First-principles data

Crystal	Symmetry	System	experiment	Functional	Remark	Result
LiH4PCO3	P21/c, monoclinic	-	volume = 9.95 Å³/atom (85 K, diffraction)	HSE06+D3(BJ)	-	volume per atom 9.6 Å^3/atom
MgAgAs-type TiPtGe	-	(110) plane strained biaxially by -1.2%	-	HSE06 hybrid DFT	-	D_calc 10.20 g/cm^3; mean nearest-neighbour distance 2.545 angstrom; shortest center-to-vertex distance in the Ge coordination polyhedron 2.546 angstrom; longest Ge bond length in the first coordination shell 2.565 angstrom; (110) out-of-plane strain 0.990 %
Ga5N2P3	R3m, rhombohedral	-	-	r2SCAN meta-GGA	-	heat of formation -0.33 eV atom⁻¹
CaCoAgSi2	I-4m2, tetragonal	-	-	GGA-PBEsol	-	polycrystalline transverse sound velocity 3.096 km s⁻¹; θD from the mean sound velocity 403.9 K
Mn6ZnSiN2	P4/mmm, tetragonal	-	-	r2SCAN meta-GGA	-	magnetic moment per atom 2.00 Bohr magnetons per atom
HfNb2Cu	P4/mmm, tetragonal	with the lattice vectors of HfZr2Cu	-	WC	-	electronic DOS in a window of about ±0.2 eV centered on the Fermi energy 1.150 states/eV per atom; Fermi-surface average of vF 2.944 10⁵ m/s
RhSn2	I4/mcm	-	volume = 19.25 Å³/atom (diffraction)	MACE-MPA-0 (machine-learned potential)	-	volume per atom 20.1 Å^3/atom
SiI3F	Pnma	at 4.5 GPa	-	B3PW91	-	calculated smallest direct gap 4.156 eV
Ti4O5	I4/m	-	-	MN12-L	-	electronic DOS in a window of about ±0.2 eV centered on the Fermi energy 0.410 states/eV per atom
Ti2WAl2	C2/m, monoclinic	pressurized to 5 GPa	-	HSEsol	-	calculated bandgap energy 0.00 eV
Ru2NiAl3	P4/mmm	-	-	r2SCAN meta-GGA	-	volume per atom 12.8 Å^3/atom
SbNO2Cl6	Cmmm	-	-	r2SCAN+D3(BJ)	doubtful	D_calc 2.671 g/cm^3